Simulation summary

[r²SCAN+D3(BJ)+SOC] AtSY (space group P21/m), in the BiSAt lattice: calculated smallest valence-to-conduction band gap at the same k-point = 2.636 eV
[GGA-PBEsol] Sr2GeO4 (strontium orthogermanate) (space group I4/mmm), (001) in-plane biaxial strain of -1%: calculated smallest valence-to-conduction band gap at the same k-point = 3.303 eV
[HSE06] Ga3P2As (space group P3m1), -1.5% biaxial strain in the (0001) plane: calculated smallest valence-to-conduction band gap at the same k-point = 2.298 eV
[HSE06] ferroelectric lithium metaniobate (space group R3c): calculated smallest valence-to-conduction band gap at the same k-point = 5.111 eV; vs observed: smallest direct gap = 4.0 eV (single crystal, 298 K, direct transition)
[evGW@r²SCAN] Mg4PbSe3Te2 (space group Cm): calculated smallest valence-to-conduction band gap at the same k-point = 3.319 eV
[r²SCAN0] Ca4ClIN2 (space group P-6m2), -2% strain applied along the [11-20] axis: calculated smallest valence-to-conduction band gap at the same k-point = 4.464 eV
[B3PW91] LiRbSe2Zn (space group I-4m2): calculated smallest valence-to-conduction band gap at the same k-point = 3.258 eV
[TPSS] beta-tellurium(VI) oxide, +1.6% (10-10) biaxial strain, out-of-plane dimension fixed: calculated smallest valence-to-conduction band gap at the same k-point = 1.389 eV
[SCAN+rVV10] Pb5SrTe6 (space group C2/m), in the SrSn5Te6 lattice: calculated smallest valence-to-conduction band gap at the same k-point = 1.122 eV
[r²SCANh] Hg2Mg2Se3Te (space group P-4m2), (100) in-plane biaxial strain of +1.6%: calculated smallest valence-to-conduction band gap at the same k-point = 0.936 eV
[r²SCAN] rhombohedral C3S (space group R3m), (10-10) in-plane biaxial strain of -2.4%: calculated smallest valence-to-conduction band gap at the same k-point = 3.771 eV
[r²SCAN50] CdCs2S2 (space group Ibam), (010) in-plane biaxial strain of -1.6%: calculated smallest valence-to-conduction band gap at the same k-point = 5.888 eV
[DSH] BiLu2O6P (space group R3m): calculated smallest valence-to-conduction band gap at the same k-point = 5.276 eV
[r²SCANh] MgS2Te4Zn5 (space group P3m1): calculated smallest valence-to-conduction band gap at the same k-point = 1.514 eV
[M06-SX] K4HClBr2 (space group P2/m), +2.25% biaxial strain in the (001) plane: calculated smallest valence-to-conduction band gap at the same k-point = 5.123 eV
[PBE0] CdPSeTe2 (space group C2/m): calculated smallest valence-to-conduction band gap at the same k-point = 2.231 eV
[DD-RSH-CAM] Ba2H2S (space group I4/mmm): calculated smallest valence-to-conduction band gap at the same k-point = 3.936 eV
[HSE06] SrAl4O7 (strontium dialuminate) (space group C2/c), +2% (001) biaxial strain, out-of-plane dimension fixed: calculated smallest valence-to-conduction band gap at the same k-point = 5.227 eV; vs observed: SrAl4O7 (C2/c): optical gap = 5.11 eV (powder, doped with 15% Dy3+, combustion synthesis, UV absorption)
[HSE06] AlB2GaN4 (space group Cm), (100) in-plane biaxial strain of -2.4%: calculated smallest valence-to-conduction band gap at the same k-point = 5.396 eV
[r²SCAN+D3(BJ)] ClH2Se (space group P1): calculated smallest valence-to-conduction band gap at the same k-point = 3.276 eV
[GLLB-SC] Mg2SSe (space group P-4m2): calculated smallest valence-to-conduction band gap at the same k-point = 5.403 eV
[RS-DDH] 3R-WSe2 (space group R3m), +0.5% biaxial strain in the (0001) plane: calculated smallest valence-to-conduction band gap at the same k-point = 1.937 eV; vs observed: unstrained WSe2 (P63/mmc): smallest direct gap = 1.69 eV (0 K, reflectance of the A exciton)
[r²SCAN] B2CaO6Si (space group R-3), (11-20) in-plane biaxial strain of +1%: calculated smallest valence-to-conduction band gap at the same k-point = 6.826 eV
[HSE06] Ba2GeS4 (space group P21/m): calculated smallest valence-to-conduction band gap at the same k-point = 3.564 eV